DFT results

DFT-r2SCAN run on Be14Ni3Sc2 (#166) finished: total magnetic moment per atom = 0.00 μB per atom
DFT-HSE06 run on CdS2O6 (#148) finished: theoretical electronic band gap = 5.30 eV
r2SCAN with independent particles and HSE06's gap run on Li2RbP (#59), gap: HSE06, wavelength: 589, thickness: 500 finished: variation of the optical absorption onset with polarisation = 0.35 eV, optical absorption coefficient α at 589 nm = 1.03 per μm, theoretical maximum solar cell efficiency for a film 500 nm thick = 17.7 %, high-frequency dielectric constant ε∞ in the independent-particle approximation = 5.24
DFT-PBE run on plumboselite (Pb3O5Se) finished: calculated density = 7.20 g/cm^3, energy above the convex hull of competing phases = -16 meV/atom, cohesive energy (E_coh) = 4.08 eV per atom; vs experimental value: density 8.007 g/cm³ (orthorhombic, X-ray density)
DFT-HSE06 run on CdCa2P2 (#36) finished: theoretical electronic band gap = 2.02 eV; vs experimental value: optical gap 1.98 eV (at an unstated temperature, by optical measurements)
DFT-r2SCAN run on AuRbBr3 (#12) finished: formation energy per atom = -0.99 eV per atom
DFT-r2SCAN run on MgCdSe2O6 (#14) finished: total magnetic moment per atom = 0.00 μB per atom
r2SCAN+U run on BaNi2Si2O8 (P-1) finished: largest atomic magnetic moment = 1.05 Bohr magnetons, spontaneous magnetization = 0.00 T, magnetic energy difference ΔE = E_other − EFM (lowest-energy other order) = -11 meV per magnetic atom
DFT-r2SCAN run on CuMnSrGe2 (#131) finished: largest atomic magnetic moment = 3.74 Bohr magnetons, spontaneous magnetization = 0.00 T, abs(P(EF)) = 0.0 %, magnetic energy difference ΔE = E_other − EFM (lowest-energy other order) = -83.8 meV per magnetic atom
DFT-r2SCAN run on brown-phase CuLa2BaO5 finished: theoretical lowest direct bandgap = 2.56 eV
r2SCAN+U run on TiFeCsO4 (#173) finished: formation energy per atom = -2.45 eV per atom
DFT-r2SCAN run on RhMnH3 (#167) finished: total magnetic moment per atom = 0.00 μB per atom
DFT-PBE run on PtNiF6 (#43) finished: total magnetic moment per atom = 0.25 μB per atom; vs experimental value: PtNiF6 (phase not stated): saturation moment per atom 0.138 μB (4.2 K)
DFT-PBE run on DySBr (#166) (remark: 4f levels left out) finished: theoretical electronic band gap = 3.15 eV
PBEsol+DMFT at 600 K, paramagnetic run on spinel manganese chromite finished: max. local √⟨m_z²⟩ (DMFT) = 4.83 Bohr magnetons, max. long-lived local moment mz (DMFT, PM phase) = 4.8 Bohr magnetons, PM-phase electronic gap within DMFT = 2.8 eV; vs experimental value: band gap 2.5 eV (single crystal, 10 K, optical conductivity onset from reflectivity)
DFT-PBE run on Bi2InK (#44) finished: total magnetic moment per atom = 0.00 μB per atom